DFT results

CaMn2PAs (P3m1), at 4 GPa by DFT (PBE) → lattice constant a 3.992 Å, lattice constant c 6.712 Å, density 4.586 g/cm³, mean distance to the nearest neighbour 2.456 Å, change in volume -6.374 %
ZrMo₂ Laves phase by r2SCAN meta-GGA → lattice constant a 7.592 Å, density 8.595 g/cm³, mean distance to the nearest neighbour 2.839 Å, shortest distance from Mo to its first shell of neighbours 2.684 Å, longest distance from Mo to its first shell of neighbours 2.684 Å [measured: a = 7.53 Å (MgCu2 type), density = 8605 kg/m³ (C15 Laves, polycrystal, X-ray density)]
In₂GaAlS₆ (No. 187), at 3 GPa by DFT (PBE) → lattice constant a 3.948 Å, lattice constant c 15.31 Å, density 4.168 g/cm³, mean distance to the nearest neighbour 2.429 Å, shortest distance from Ga to its first shell of neighbours 2.279 Å, longest distance from Ga to its first shell of neighbours 2.503 Å
Y₂Sc₃InN₆ (No. 8), (001) plane strained biaxially by -2.4% by DFT (PBE) → lattice constant a 14.11 Å, lattice constant b 3.236 Å, lattice constant c 6.709 Å, density 5.691 g/cm³, mean distance to the nearest neighbour 2.254 Å, shortest distance from Sc to its first shell of neighbours 2.228 Å
RuFe₂Ni (No. 123) by DFT (PBE) → lattice constant a 2.978 Å, lattice constant c 5.577 Å, density 9.112 g/cm³, mean distance to the nearest neighbour 2.508 Å, shortest distance from Ni to its first shell of neighbours 2.491 Å, longest distance from Ni to its first shell of neighbours 2.978 Å
ZrTe₅ (No. 63) by PBE+D3(BJ) → lattice constant a 3.970 Å, lattice constant b 14.32 Å, lattice constant c 13.60 Å, density 6.265 g/cm³, mean distance to the nearest neighbour 2.893 Å [measured: a = 3.98, b = 14.5, c = 13.72 Å (orthorhombic Cmcm, earlier experimental structure determination, on the paper's own axes), density = 6.102 g/cm³ (X-ray lattice constants)]
TaNbMo2Ir4Si4 (Pm), -2.4% biaxial strain in the (001) plane by DFT (PBEsol) → lattice constant a 6.154 Å, lattice constant b 3.707 Å, lattice constant c 7.324 Å, density 13.39 g/cm³, mean distance to the nearest neighbour 2.439 Å, shortest distance from Nb to its first shell of neighbours 2.605 Å
Hg₅Se₂Te₃ (No. 160) by DFT (PBE) → lattice constant a 4.599 Å, lattice constant c 56.23 Å, density 7.468 g/cm³, mean distance to the nearest neighbour 2.776 Å, shortest distance from Te to its first shell of neighbours 2.848 Å, longest distance from Te to its first shell of neighbours 2.882 Å
KCrS2 (R-3m) by r2SCAN meta-GGA → lattice constant a 3.648 Å, lattice constant c 21.25 Å, density 3.157 g/cm³, mean distance to the nearest neighbour 2.617 Å, shortest distance from K to its first shell of neighbours 3.105 Å, longest distance from K to its first shell of neighbours 3.105 Å [measured: a = 3.618, c = 21.16 Å (CsCl2I type)]
Ni₃Cu₃Sn₂ (No. 38), (100) plane strained biaxially by -2.4% by DFT (PBE) → lattice constant a 4.404 Å, lattice constant b 5.318 Å, lattice constant c 9.134 Å, density 9.378 g/cm³, mean distance to the nearest neighbour 2.547 Å, shortest distance from Ni to its first shell of neighbours 2.534 Å
MgHgS₂ (No. 160), (0001) plane strained biaxially by -2.4% by DFT (PBEsol) → lattice constant a 3.998 Å, lattice constant c 20.23 Å, density 5.142 g/cm³, mean distance to the nearest neighbour 2.456 Å, shortest distance from S to its first shell of neighbours 2.435 Å, longest distance from S to its first shell of neighbours 2.521 Å
InGaSTe (No. 69) by r2SCAN meta-GGA → lattice constant a 6.951 Å, lattice constant b 11.03 Å, lattice constant c 11.60 Å, density 5.138 g/cm³, mean distance to the nearest neighbour 2.791 Å
CoNiGeSi (No. 11), (001) plane strained biaxially by -3% by DFT (PBEsol) → lattice constant a 5.035 Å, lattice constant b 3.141 Å, lattice constant c 6.045 Å, density 7.586 g/cm³, mean distance to the nearest neighbour 2.262 Å, shortest distance from Ge to its first shell of neighbours 2.319 Å
P (No. 64) by PBE+D3(BJ) → lattice constant a 3.316 Å, lattice constant b 10.19 Å, lattice constant c 4.179 Å, density 2.916 g/cm³, mean distance to the nearest neighbour 2.223 Å [measured: a = 3.32 Å (oC8, on the paper's own axes), density = 2.7 g/cm³ (black phosphorus, approximate)]
MgZnO₂ (No. 156), (0001) plane strained biaxially by +1% by DFT (PBEsol) → lattice constant a 3.296 Å, lattice constant c 15.25 Å, density 4.225 g/cm³, mean distance to the nearest neighbour 1.981 Å, shortest distance from O to its first shell of neighbours 1.970 Å, longest distance from O to its first shell of neighbours 2.002 Å
NaNiRhF₆ (No. 102) by PBE+U → lattice constant a 4.860 Å, lattice constant c 9.615 Å
SrCa2Mn2O6 (I4/mmm) by PBE+U → lattice constant a 3.809 Å, lattice constant c 20.02 Å
La₃CrPbO₈ (No. 63) by PBE+U → lattice constant a 5.883 Å, lattice constant b 18.21 Å, lattice constant c 7.962 Å
Al₃GaP₄ (No. 215) by DFT (PBE) → lattice constant a 5.504 Å, density 2.735 g/cm³, mean distance to the nearest neighbour 2.382 Å, shortest distance from P to its first shell of neighbours 2.381 Å, longest distance from P to its first shell of neighbours 2.390 Å
HfZr₃O₈ (No. 12) by DFT (PBEsol) → lattice constant a 9.686 Å, lattice constant b 6.464 Å, lattice constant c 4.843 Å, density 6.355 g/cm³, mean distance to the nearest neighbour 2.085 Å, β of the conventional cell 90.06 °
WMoS₄, 2D form, uniaxial strain εyy = +0.5%, y in-plane and ⊥ shortest lattice vector by DFT (PBEsol) → lattice constant a 3.143 Å, lattice constant b 5.680 Å, mean distance to the nearest neighbour 2.402 Å, height between the outermost atoms 3.461 Å, shortest distance from Mo to its first shell of neighbours 2.374 Å, longest distance from Mo to its first shell of neighbours 2.751 Å
Na5CoF8 (R-3m) by PBE+U → lattice constant a 6.571 Å, lattice constant c 16.57 Å
ZrTi3O8 (P2/m), -1.5% biaxial strain in the (100) plane by DFT (PBE) → lattice constant a 4.786 Å, lattice constant b 3.010 Å, lattice constant c 9.275 Å, density 4.509 g/cm³, mean distance to the nearest neighbour 1.981 Å, shortest distance from O to its first shell of neighbours 1.964 Å
Ca₃NiTiO₆ (No. 167) by PBE+U → lattice constant a 9.340 Å, lattice constant c 10.68 Å